{"formula": "Cu2ZnO3", "sg": "P-3m1", "xc": "SCAN", "electronic density of states near the Fermi level (within about 0.2 eV) [states/eV per atom]": 0.698}
{"formula": "tantalum nitride TaN", "sg": "P63/mmc, #194", "xc": "r2SCAN", "electronic density of states near the Fermi level (within about 0.2 eV) [states/eV per atom]": 0.239, "directionally averaged bare plasma frequency [eV]": 4.852, "ħω_p,ab [eV]": 5.011, "unscreened plasma frequency along c [eV]": 4.517, "bulk resistivity × MFP, directional mean [10⁻¹⁶ Ω m²]": 15.85, "basal-plane resistivity scaling figure of merit (ρ0λ) [10⁻¹⁶ Ω m²]": 15.49}
{"formula": "monteponite (CdO)", "xc": "TPSS", "remark": "doubtful", "electronic density of states near the Fermi level (within about 0.2 eV) [states/eV per atom]": 0.041}
{"formula": "Ta2Be intermetallic", "sg": "I4/mcm, #140", "xc": "LAK", "electronic density of states near the Fermi level (within about 0.2 eV) [states/eV per atom]": 0.529}
{"formula": "Ni3Cu3Sn2 intermetallic", "sg": "P-6m2, #187", "xc": "PBEsol", "electronic density of states near the Fermi level (within about 0.2 eV) [states/eV per atom]": 0.544, "Hill-averaged shear modulus GH [GPa]": 57.58, "Young's modulus (Voigt–Reuss–Hill average) [GPa]": 154.3, "elastic stiffness c11 [GPa]": 224.8, "elastic stiffness c12 [GPa]": 123.8, "elastic stiffness c13 [GPa]": 120.2}
{"formula": "Ge-I", "xc": "LDA", "remark": "doubtful", "electronic density of states near the Fermi level (within about 0.2 eV) [states/eV per atom]": 0.017}
{"formula": "magnesium palladium antimonide MgPdSb", "sg": "F-43m, #216", "case": "at the lattice parameters of MgNiSb", "xc": "WC", "electronic density of states near the Fermi level (within about 0.2 eV) [states/eV per atom]": 0.357, "mean Fermi speed [10⁵ m/s]": 9.039}
{"formula": "TaGa3 intermetallic", "sg": "I4/mmm, #139", "case": "ε_biax = +2.4% in the (001) plane", "xc": "r2SCAN", "electronic density of states near the Fermi level (within about 0.2 eV) [states/eV per atom]": 0.184, "mean Fermi speed [10⁵ m/s]": 3.676, "directionally averaged bare plasma frequency [eV]": 2.447, "ħω_p,ab [eV]": 2.549, "unscreened plasma frequency along c [eV]": 2.229, "bulk resistivity × MFP, directional mean [10⁻¹⁶ Ω m²]": 43.27}
{"formula": "fluorite-type PtGa2", "case": "strained +3.38% in shear between [110] and [001]", "xc": "r2SCAN", "electronic density of states near the Fermi level (within about 0.2 eV) [states/eV per atom]": 0.359, "mean Fermi speed [10⁵ m/s]": 11.07, "directionally averaged bare plasma frequency [eV]": 8.481, "bulk resistivity × MFP, directional mean [10⁻¹⁶ Ω m²]": 8.126, "strain energy [meV/atom]": 2.050, "τ [GPa]": 1.042}
{"formula": "CuMgPdSn intermetallic", "sg": "F-43m, #216", "xc": "LDA", "electronic density of states near the Fermi level (within about 0.2 eV) [states/eV per atom]": 0.240, "mean Fermi speed [10⁵ m/s]": 11.24, "Hill-averaged shear modulus GH [GPa]": 31.72, "Young's modulus (Voigt–Reuss–Hill average) [GPa]": 87.55, "elastic stiffness c11 [GPa]": 134.4, "elastic stiffness c12 [GPa]": 115.0}
{"formula": "B2 YZn", "case": "ε_biax = -2% in the (001) plane", "xc": "AM05", "electronic density of states near the Fermi level (within about 0.2 eV) [states/eV per atom]": 1.119, "mean Fermi speed [10⁵ m/s]": 2.870, "strain energy [meV/atom]": 5.790, "average in-plane stress (tensile positive) [GPa]": -1.864}
{"formula": "W2Al3", "sg": "I4/mmm", "case": "on the lattice of Ru2Al3", "xc": "LDA", "electronic density of states near the Fermi level (within about 0.2 eV) [states/eV per atom]": 0.724}
{"formula": "RuTi intermetallic", "sg": "Pm-3m, #221", "case": "at the lattice parameters of RuAl", "xc": "PBEsol", "electronic density of states near the Fermi level (within about 0.2 eV) [states/eV per atom]": 0.252, "mean Fermi speed [10⁵ m/s]": 7.905, "directionally averaged bare plasma frequency [eV]": 5.521, "bulk resistivity × MFP, directional mean [10⁻¹⁶ Ω m²]": 12.63}
{"formula": "B2 PdCu", "sg": "Pm-3m, #221", "xc": "LDA", "electronic density of states near the Fermi level (within about 0.2 eV) [states/eV per atom]": 0.711, "mean Fermi speed [10⁵ m/s]": 3.687, "directionally averaged bare plasma frequency [eV]": 5.980, "bulk resistivity × MFP, directional mean [10⁻¹⁶ Ω m²]": 8.587, "Hill-averaged shear modulus GH [GPa]": 61.77, "Young's modulus (Voigt–Reuss–Hill average) [GPa]": 168.7}
{"formula": "B2 MgAg", "sg": "Pm-3m, #221", "case": "at p = 5 GPa", "xc": "PBE+D4", "electronic density of states near the Fermi level (within about 0.2 eV) [states/eV per atom]": 0.277, "mean Fermi speed [10⁵ m/s]": 12.98, "directionally averaged bare plasma frequency [eV]": 8.660, "bulk resistivity × MFP, directional mean [10⁻¹⁶ Ω m²]": 8.903}
{"formula": "fcc ScH2", "xc": "PBEsol", "electronic density of states near the Fermi level (within about 0.2 eV) [states/eV per atom]": 0.233, "mean Fermi speed [10⁵ m/s]": 5.665, "directionally averaged bare plasma frequency [eV]": 4.797, "bulk resistivity × MFP, directional mean [10⁻¹⁶ Ω m²]": 12.37}
{"formula": "hcp Mg", "sg": "P63/mmc", "xc": "PBEsol", "electronic density of states near the Fermi level (within about 0.2 eV) [states/eV per atom]": 0.427, "Hill-averaged shear modulus GH [GPa]": 20.39, "Young's modulus (Voigt–Reuss–Hill average) [GPa]": 51.90, "elastic stiffness c11 [GPa]": 65.74, "elastic stiffness c12 [GPa]": 26.62, "elastic stiffness c13 [GPa]": 21.78, "experimental value": "shear modulus = 17 GPa (hcp), Young's modulus = 45 GPa (hcp, 298 K), C11 = 58.6 GPa (single crystal), C12 = 26.2 GPa (experimental value quoted from the AIP Handbook), C13 = 20.8 GPa (single crystal)"}
{"formula": "Zr3HfN4", "sg": "Cmmm", "case": "on the lattice of Zr3TiN4", "xc": "PBEsol", "electronic density of states near the Fermi level (within about 0.2 eV) [states/eV per atom]": 0.317}
{"formula": "rock-salt ScN", "case": "+2.4% uniaxial deformation along [110]", "xc": "PW91", "electronic density of states near the Fermi level (within about 0.2 eV) [states/eV per atom]": 0.020, "strain energy [meV/atom]": 7.191, "tension-positive uniaxial stress [GPa]": 8.488}
{"formula": "AuGa2", "sg": "Fm-3m", "xc": "r2SCAN", "electronic density of states near the Fermi level (within about 0.2 eV) [states/eV per atom]": 0.292, "mean Fermi speed [10⁵ m/s]": 11.58, "directionally averaged bare plasma frequency [eV]": 7.709, "bulk resistivity × MFP, directional mean [10⁻¹⁶ Ω m²]": 10.56}
{"formula": "barium palladium phosphide BaPd2P2", "sg": "I4/mmm, #139", "xc": "optB88-vdW", "electronic density of states near the Fermi level (within about 0.2 eV) [states/eV per atom]": 0.423}
{"formula": "Be", "sg": "P63/mmc", "case": "at 5 GPa", "xc": "PBEsol", "electronic density of states near the Fermi level (within about 0.2 eV) [states/eV per atom]": 0.058, "directionally averaged bare plasma frequency [eV]": 5.748, "ħω_p,ab [eV]": 6.165, "unscreened plasma frequency along c [eV]": 4.806, "bulk resistivity × MFP, directional mean [10⁻¹⁶ Ω m²]": 18.97, "basal-plane resistivity scaling figure of merit (ρ0λ) [10⁻¹⁶ Ω m²]": 16.85}
{"formula": "C15 CaNi2", "xc": "revPBE", "electronic density of states near the Fermi level (within about 0.2 eV) [states/eV per atom]": 0.969}
{"formula": "ordered W0.5Mo0.5", "sg": "P4/nmm, #129", "xc": "LDA", "electronic density of states near the Fermi level (within about 0.2 eV) [states/eV per atom]": 0.521, "mean Fermi speed [10⁵ m/s]": 5.213}
{"formula": "iridium palladium silicide IrPdSi2", "sg": "P4/mmm, #123", "xc": "PBEsol", "electronic density of states near the Fermi level (within about 0.2 eV) [states/eV per atom]": 0.633, "mean Fermi speed [10⁵ m/s]": 5.045}
{"formula": "CsCl-type RuAl", "case": "+1.6% uniaxial deformation along [110]", "xc": "PW91", "electronic density of states near the Fermi level (within about 0.2 eV) [states/eV per atom]": 0.780, "mean Fermi speed [10⁵ m/s]": 5.603}
{"formula": "niobium tungsten silicide NbWSi4", "sg": "Cmmm, #65", "xc": "LDA", "electronic density of states near the Fermi level (within about 0.2 eV) [states/eV per atom]": 0.258}
{"formula": "Cu3Au-type HfIr3", "case": "ε_biax = +2.4% in the (001) plane", "xc": "r2SCAN", "electronic density of states near the Fermi level (within about 0.2 eV) [states/eV per atom]": 0.658, "mean Fermi speed [10⁵ m/s]": 5.134, "directionally averaged bare plasma frequency [eV]": 5.875, "ħω_p,ab [eV]": 5.725, "unscreened plasma frequency along c [eV]": 6.163, "bulk resistivity × MFP, directional mean [10⁻¹⁶ Ω m²]": 8.397}
{"formula": "α-Sc", "case": "at p = 3 GPa", "xc": "PW91", "electronic density of states near the Fermi level (within about 0.2 eV) [states/eV per atom]": 1.906, "mean Fermi speed [10⁵ m/s]": 2.388}
{"formula": "B2 NiAl", "sg": "Pm-3m", "xc": "r2SCAN", "electronic density of states near the Fermi level (within about 0.2 eV) [states/eV per atom]": 0.404, "mean Fermi speed [10⁵ m/s]": 7.158}
{"formula": "technetium silicide TcSi", "sg": "P213, #198", "xc": "optB88-vdW", "electronic density of states near the Fermi level (within about 0.2 eV) [states/eV per atom]": 0.701}
{"formula": "L10 PtZn", "sg": "P4/mmm, #123", "case": "at p = 2.5 GPa", "xc": "PBEsol", "electronic density of states near the Fermi level (within about 0.2 eV) [states/eV per atom]": 0.215, "mean Fermi speed [10⁵ m/s]": 11.47, "Hill-averaged shear modulus GH [GPa]": 77.80, "Young's modulus (Voigt–Reuss–Hill average) [GPa]": 208.5, "elastic stiffness c11 [GPa]": 355.8, "elastic stiffness c12 [GPa]": 123.0}